Compound & Space group & Case & experimental value & Functional & Remark & V/N [Å³ per atom] \\
\hline
cubic SrTiO$_{3}$ & - & - & volume = 11.91 Å³/atom (diffraction) & DFT (PBE) & - & 12.3 \\
Fe$_{3}$GaB & #221 & - & - & DFT (PBEsol) & - & 10.8 \\
Ti$_{7}$CN$_{6}$ & #166 & - & - & GFN1-xTB (tight binding) & - & 9.3 \\
HfPtSi & F-43m & +1% uniaxial strain along [001] & unstrained HfPtSi (Pnma): volume = 15.91 Å³/atom (diffraction) & LAK & - & 19.0 \\
In$_{4}$BAl$_{3}$N$_{8}$ & #8 & - & - & DFT (PBE) & - & 12.6 \\
InGaPSb & #156 & - & - & DFT (PBE) & - & 28.2 \\
Sc2O2Se & I4/mmm & - & - & MACE-MPA-0 (machine-learned potential) & - & 14.9 \\
Zr$_{2}$Fe$_{4}$SnC & #123 & - & - & PET-OMat-S (machine-learned potential) & - & 13.4 \\
CdZnS2 & P-4m2 & +1% biaxial strain in the (110) plane & - & DFT (PBE) & - & 23.1 \\
W3Mo5N8 & C2/m & - & - & PET-OMAD-S (machine-learned potential) & doubtful: the cells may differ in a second way, such as a distortion that only some of them made, so their differences needn't come from the stated change & 9.9 \\
Sr$_{2}$ZrHfO$_{6}$ & #38 & - & - & DFT (PBE) & - & 14.4 \\
ZrPtSe4 & P2/m & at 1.5 GPa & - & rev-vdW-DF2 & - & 22.2 \\
GaSb$_{3}$Se$_{2}$Te$_{4}$ & #6 & - & - & PBE+D3(BJ) & - & 28.3 \\
MoNi3 & Pmmn & - & volume = 11.90 Å³/atom (diffraction) & MACE-MPA-0 (machine-learned potential) & - & 12.0 \\
TiO2(B) & C2/m & at 2 GPa & TiO2 (P42/mnm) at ambient pressure: volume = 10.38 Å³/atom (diffraction) & DFT (PBE) & - & 12.0 \\
LaAgOS & #156 & uniaxial strain ε = +2.4% along [1$\bar{1}$00] & unstrained LaAgOS (P4/nmm): volume = 18.74 Å³/atom (diffraction) & DFT (PBEsol) & - & 21.4 \\